Simulation summary

WC run on rhombohedral ordered Cd0.75Mg0.25S0.5Te0.5 (space group R3m) (remark: doubtful: the gap is so narrow that the bands may be crossed or inverted) finished: calculated Eg^dir = 0.138 eV
N12 run on monoclinic CoFeY2Ge4 (space group C2), Amm2 configuration finished: calculated band gap = 0.0 eV
TASK run on MoS3 (space group P-421m) finished: D(E) averaged from about 0.4 eV below to about 0.4 eV above EF = 0.493 states/eV per atom
TPSS run on tetragonal InTi2Ge (space group P4/mmm) finished: D(E) averaged from about 0.2 eV below to about 0.2 eV above EF = 0.496 states/eV per atom, average band velocity magnitude at EF = 3.931 10⁵ m/s
HSE06 hybrid DFT run on orthorhombic InSb (space group Pmna), under uniaxial strain of -1.5% in the [001] direction finished: calculated band gap = 0.0 eV [experimental value: unstrained InSb (zincblende, F-43m): band gap = 0.17 eV (300 K)]
r2SCAN meta-GGA run on rhombohedral Sb2Te3 (space group R-3c), under uniaxial strain of -2% in the [1-100] direction finished: mean atomic volume = 39 Å³ per atom [experimental value: unstrained Sb2Te3 (R-3m): volume = 31.24 Å³/atom (diffraction)]
GGA-PBEsol run on PtNi7 (space group Cmmm), +0.8% biaxial strain in the (001) plane finished: magnetic moment per atom = 0.6 Bohr magnetons per atom
HSE06 hybrid DFT run on tetragonal Ca3PClBr2 (space group P4/mmm), in the Ca3AsClBr2 lattice finished: calculated Eg^dir = 2.673 eV, directional harmonic mean hole mass ⟨1/mh*⟩⁻¹ = 0.471 m₀